DFT results

Calculations on Sb incorporated on the Mg sublattice (SbMg) in SOD-MgO (substitution level 1/12) with DFT-PBE yield a unit-cell parameter a of 5.701 Å, a doped-site bond distance d<sub>avg</sub>, averaged over the 4 nearest neighbours of 2.280 Å and a change in cell volume per atom of 3.976 %. With DFT-r2SCAN, we obtain for Sn incorporated on the As sublattice (SnAs) (next to 4 In) in AlAs<sub>2</sub>In<sub>5</sub>P<sub>4</sub> in P3m1 (substitution level 1/8) a unit-cell parameter a of 4.164 Å, a length of lattice vector c of 20.70 Å, a doped-site bond distance d<sub>avg</sub>, averaged over the 4 nearest neighbours of 2.728 Å and a change in cell volume per atom of 0.871 %. With PET-OMAD-S (machine-learned potential), we obtain for the (110) surface of cubic K2SiF6 in Fm-3m (8.6 Å film) a surface energy of 0.17 J m-2. With DFT-PBEsol, we obtain for a neutral Sc vacancy (VSc) in yttrium scandium indium nitride (YScInN<sub>3</sub>) in I4mm (supercell size: 30 atoms, reference: pure elements) a defect formation energy of 8.92 eV. Calculations on BiGe<sub>2</sub>SbTe<sub>5</sub> in Cm with DFT-PBEsol yield a V/N of 30.6 Å³ per atom. With RPBE, we obtain for a 2D form of Hf<sub>3</sub>S<sub>6</sub>Se<sub>2</sub>Sn a VBM depth below vacuum of 6.21 eV. Calculations on sodium lithium niobium oxide (NaLiNb<sub>2</sub>O<sub>6</sub>) in R3 with DFT-PBE yield a V/N of 11.7 Å³ per atom. With DFT-r2SCAN, we obtain for Ti2WNbO8 in Cm, monoclinic an average DOS within approximately ±0.4 eV of the Fermi level of 0.148 states/eV per atom. With PET-MAD-S 1.6 (machine-learned potential), we obtain for C<sub>2</sub>NTi<sub>2</sub>V in I4mm a min. optical phonon freq. at Γ (imag. as negative) of 177.8 cm^-1. Calculations on a neutral In-on-Sb antisite (next to 4 In) in In2GaSb3 in P3m1 (24-atom cell, from the pure elements) with PBE+D3 (remark: doubtful: it includes the strain energy of another functional's geometry) yield a defect formation energy of 1.17 eV. Calculations on GeO<sub>8</sub>Sn<sub>3</sub> in Immm with HSE06@PBE yield a computed width of the largest electronic gap close to E<sub>F</sub> of 2.324 eV and a computed energy separation between the highest filled and lowest empty states of 2.324 eV. With DFT-r2SCAN, we obtain for the (11-20) surface of lutetium fluoride (LuF<sub>3</sub>) in P-3m1 (3.9 Å thin film) an electron affinity χ of 1.84 eV. Calculations on Ba<sub>2</sub>CLi<sub>2</sub>S(11-20) surface in P-6m2 (6.2 Å thin film) with DFT-r2SCAN yield a mean NN distance of 2.344 Å, a film thickness measured between the outermost atomic centers of 6.793 Å and a shortest interatomic contact of 1.931 Å. Experiment gives O2Ti (rutile, P42/mnm) a mean surface energy of 2.2 J/m² (anhydrous surface). With DFT-PBE, we obtain for baddeleyite-type O<sub>2</sub>Ti(001) surface (4.9 Å thin film) (remark: doubtful: it includes the strain energy of another functional's geometry) a surface energy of 0.52 J m-2. With DFT-PBEsol, we obtain for intermetallic Au<sub>2</sub>AgSn(001) surface in Cmcm (7.4 Å thin film) (remark: doubtful) an average DOS within approximately ±0.2 eV of the Fermi level of 0.400 states/eV per atom. Experiment gives GeO2 (P42/mnm) a volume of 9.21 Å³/atom (diffraction). With vdW-DF-cx, we obtain for β-quartz GeO<sub>2</sub> in P6<sub>2</sub>22 a V/N of 16.4 Å³ per atom. Calculations on a 2D form of lead zinc oxide (PbZnO<sub>2</sub>) in P4mm (3-layer slab) with r²SCAN+rVV10 yield an electron band mass of 0.37 m_0. Calculations on a neutral Zn vacancy (VZn) (site 1 of 4) in CdS<sub>4</sub>SeZn<sub>4</sub> in Cm (supercell of 30 atoms) with DFT (LDA) (remark: doubtful) yield a total magnetic moment per cell of 0.209 μB and a highest spin magnetic moment among all atomic sites of 0.039 μB. With HSE06@PBE, we obtain for a 2D form of MoS<sub>3</sub>Se<sub>3</sub>W<sub>2</sub> in Cm (2-layer slab) (remark: doubtful) a VBM depth below vacuum of 5.55 eV. With DFT-r2SCAN, we obtain for ReSTe in F-43m a computed bandgap of 0.20 eV. With DFT-PBE, we obtain for intermetallic Co<sub>2</sub>PtPd in Pmmm a V/N of 13.4 Å³ per atom. Calculations on WMoSeS3 in P3m1 with LDA (VWN) (remark: doubtful: it includes the strain energy of another functional's geometry) yield a mixing enthalpy with respect to P-6m2 WMoSe<sub>4</sub> and P-6m2 WMoS<sub>4</sub> of -1.546 meV/atom. With DFT (LDA), we obtain for Te incorporated on the P sublattice (TeP) in gallium indium phosphide (GaInP<sub>2</sub>) in C2/m (substitution level 1/18) an average DOS within approximately ±0.4 eV of the Fermi level of 0.460 states/eV per atom. With DFT-PBEsol, we obtain for the (100) surface of Ir2Co in Immm (5.3 Å film) a computed bandgap of 0.00 eV.